Simulation summary

PBEsol gives MgTiO₃ [C2/m] (biaxial ε∥ = +3%, (001) plane) a hole mass (harmonic mean over directions) of 2.971 m_e, an energy relative to the unstrained cell of 14.35 meV/atom and a mean in-plane stress, positive in tension of 6.863 GPa.

LDA predicts that Mo₃Ru₃Al₅ [Cm] (biaxial ε∥ = -1.2%, (001) plane) has a density of states within about 0.4 eV of the Fermi level of 0.702 states/eV per atom, an energy relative to the unstrained cell of 3.292 meV/atom and a mean in-plane stress, positive in tension of -3.322 GPa.

PET-OMat-S+D3(BJ) (machine-learned potential) gives Ga4Te3S [P3m1] (-3% biaxial strain in the (0001) plane) a volume of 26.6 Å³/atom.

LDA predicts that 2H-SnS₂ [P-3m1] (ε_biax = +1% in the (0001) plane, all other strains zero) has a lowest optical phonon at the zone centre (negative if imaginary) of 200.1 cm⁻¹.

PBE predicts that LaGeSi [I-4m2] has a density of states within about 0.2 eV of the Fermi level of 0.434 states/eV per atom.

r²SCAN predicts that FeNbSe4 [P2/m] has a density of states within about 0.2 eV of the Fermi level of 0.549 states/eV per atom, a spin polarisation near the Fermi level of 8.76 % and a largest spin moment on one atom of 2.314 μB.

PBEsol predicts that ScTaO₂ [Pnnm] has a lattice constant a of 4.942 Å, a lattice constant b of 6.088 Å, a lattice constant c of 2.831 Å, a density of 10.06 g/cm³, a mean distance to the nearest neighbour of 2.234 Å and a shortest distance from O to its first shell of neighbours of 2.234 Å.

As measured, CuCl (F-43m) has a highest zone-centre phonon of 166 cm⁻¹ (4.2 K, inelastic neutron scattering). GFN1-xTB (tight binding) gives wurtzite CuCl (remark: without LO-TO splitting) a highest zone-center phonon of 256 cm-1.

HSE06@PBE predicts that Mg3Zn5O8 [P3m1] (+4.5% shear strain between [11-20] and [0001]) has a computed smallest direct gap of 3.126 eV.

PET-OMat-S (machine-learned potential) predicts that Zn₂NiO₃ [P-3m1] (biaxial ε∥ = -1%, (0001) plane) has an energy relative to the unstrained cell of 1.932 meV/atom and a mean in-plane stress, positive in tension of -3.140 GPa.

PBEsol gives Ti₂Co₂NiSi₄ [P3m1] (biaxial ε∥ = -1.5%, (11-20) plane) a density of states within about 0.2 eV of the Fermi level of 0.603 states/eV per atom, an energy relative to the unstrained cell of 5.193 meV/atom and a mean in-plane stress, positive in tension of -3.450 GPa.

SevenNet-0 (machine-learned potential) predicts that rosiaite-type NiSb₂O₆ has a bulk modulus of 124 GPa.

EAM (force field) gives AuNi₃ [R-3m] a bulk modulus of 131 GPa.

MACE-MPA-0+D3(BJ) (machine-learned potential) predicts that Mg4AlNbO8 [I-4] has a formation energy of -2.83 eV/atom.

Experimentally, WMoS2Se2 (alloy, P63/mmc) has an optical gap of 1.74 eV (nanostructure, UV-Vis absorbance). PBE0@PBE gives WMoS₂Se₂ [P3m1] (ε_biax = +4.5% in the (0001) plane, all other strains zero) a computed smallest direct gap of 2.313 eV.

Measurements on unstrained CaO (NaCl type, Fm-3m) find a smallest direct gap of 6.88 eV (single crystal, 2 K, direct gap at X point). PBEsol gives rock salt CaO [Fm-3m] (biaxial ε∥ = +2%, (001) plane) a computed smallest direct gap of 3.937 eV.